Crystal & Symmetry & System & lab value & Theory & Remark & Highest phonon wavenumber at q = 0 (without LO–TO splitting) [1/cm] \\
\hline
InSbSe3 & R3m & - & - & PET-OMAD-S+D3(BJ) (machine-learned potential) & without LO-TO splitting & 212 \\
trigonal InGaAlP$_3$ & P3m1, no. 156 & - & - & PET-OMat-S (machine-learned potential) & without LO-TO splitting & 426 \\
rhombohedral ZnSiSe$_3$ & R3c, no. 161 & - & - & MACE-MPA-0 (machine-learned potential) & without LO-TO splitting & 329 \\
ZnAl2O4 spinel & Fd-3m & -1.5% biaxial strain in the (001) plane & unstrained ZnAl2O4 (Fd-3m): highest zone-centre phonon 758 cm⁻¹ (single crystal, Raman) & PBE & without LO-TO splitting & 751 \\